When orthorhombic PbCdRu₂O₇ (space group Imma) is calculated with DFT-r2SCAN, the volume is 12.1 Å³ per atom.

When ScRhO3 (space group R-3) is calculated with DFT-HSE06, the volume is 11.0 Å³ per atom.

When hexagonal LaI (space group P6̄m2) is calculated with DFT-r2SCAN, the volume is 34.4 Å³ per atom. Experimentally, LaI (P63/mmc) has a volume of 32.46 Å³/atom (diffraction).

When Cu3Se2 (space group Ia-3d) (no spin) is calculated with DFT-r2SCAN, the volume is 17.3 Å³ per atom. Experimentally, Cu3Se2 (P-421m) has a volume of 17.54 Å³/atom (diffraction).

When Bi4Se2S (space group R-3m) is calculated with r2SCAN+D4, the volume is 30.2 Å³ per atom.

When trigonal MgMn₂P₂ (space group P3̄m1) is calculated with DFT-r2SCAN, the volume is 17.4 Å³ per atom.

When tetragonal ZrSb₂ (space group I4/mcm) is calculated with DFT-r2SCAN, the volume is 24.5 Å³ per atom. In the lab, ZrSb2 (Pnnm) shows a volume of 24.13 Å³/atom (diffraction).

When monoclinic Pb₈Ti₁₅MoO₄₀ (space group Pm) is calculated with r2SCANh, the volume is 13.1 Å³ per atom.

We ran r2SCAN+rVV10 on Ca2Bi10O17 (space group P1) and found that its volume is 16.7 Å³ per atom.

When monoclinic NaBa₂Sr₂SiS₄ (space group P2) is calculated with DFT-r2SCAN, the volume is 29.6 Å³ per atom.

We ran DFT-r2SCAN on triclinic GdSc₁₄TiO₂₄ (space group P1) and found that its volume is 12.0 Å³ per atom.

We ran r2SCAN+rVV10 on trigonal Ga₂AlSe₂S₂ (space group P3̄m1) and found that its volume is 22.1 Å³ per atom.

When monoclinic Zr₁₀Al₂₉ (space group C2/m) (non-spin-polarized) is calculated with DFT-r2SCAN, the volume is 17.6 Å³ per atom.

We ran DFT-r2SCAN on cubic Ga₁₆BiAs₁₅ (space group I4̄3m) and found that its volume is 23.2 Å³ per atom.

When tetragonal CrAsO₄ (space group I4₁md) is calculated with DFT-HSE06, the volume is 9.5 Å³ per atom.

We ran DFT-r2SCAN on monoclinic Ca₂Pt(OH)₂S₂ (space group C2/m) and found that its volume is 17.6 Å³ per atom.

When Mo2CS2 (space group Cmcm) is calculated with DFT-r2SCAN, the volume is 19.6 Å³ per atom.

We ran DFT-r2SCAN on tetragonal Cr₄GeS₈ (space group I4̄m2) and found that its volume is 18.5 Å³ per atom.

When FeNi2Zn (space group P4/mmm) is calculated with DFT-r2SCAN, the volume is 11.5 Å³ per atom.

We ran r2SCAN+U on rhombohedral Mg₂HfTiO₆ (space group R3) and found that its volume is 10.8 Å³ per atom.

When hexagonal Tl₂Te (space group P6₃/mmc) is calculated with DFT-r2SCAN, the volume is 37.2 Å³ per atom. As measured, Tl2Te (C2/c) has a volume of 32.68 Å³/atom (293 K, diffraction).

We ran r2SCAN+rVV10 on Sr2La2SiTe2Se (space group R-3m) and found that its volume is 33.0 Å³ per atom.

We ran r2SCAN+U on hexagonal CuBe₃CoO₅ (space group P6₃mc) and found that its volume is 8.0 Å³ per atom.

When MgHgTe2 (space group F-43m) is calculated with r2SCAN+rVV10, the volume is 34.0 Å³ per atom.

We ran DFT-r2SCAN on tetragonal VAs₂ (space group I4/mcm) (non-spin-polarized) and found that its volume is 15.6 Å³ per atom.

When monoclinic WCrAs₄ (space group C2/m) is calculated with DFT-r2SCAN, the volume is 16.8 Å³ per atom.

When orthorhombic WMoSe₂S₂ (space group Cmc2₁) is calculated with HSE06+D3, the volume is 19.5 Å³ per atom.

When MgCu2-type BaPd₂ is calculated with DFT-r2SCAN, the volume is 21.4 Å³ per atom.

We ran r2SCAN+rVV10 on tetragonal RbGa₂Al₅O₂N₆ (space group I4̄m2) and found that its volume is 11.5 Å³ per atom.

We ran DFT-r2SCAN on orthorhombic Mg₈TiHg₇ (space group Pmm2) and found that its volume is 20.3 Å³ per atom.

When monoclinic TlCo₂O₄ (space group P2₁/m) is calculated with DFT-r2SCAN, the volume is 12.5 Å³ per atom.

When triclinic K₃SnBS₅ (space group P1̄) is calculated with r2SCAN+rVV10, the volume is 27.3 Å³ per atom.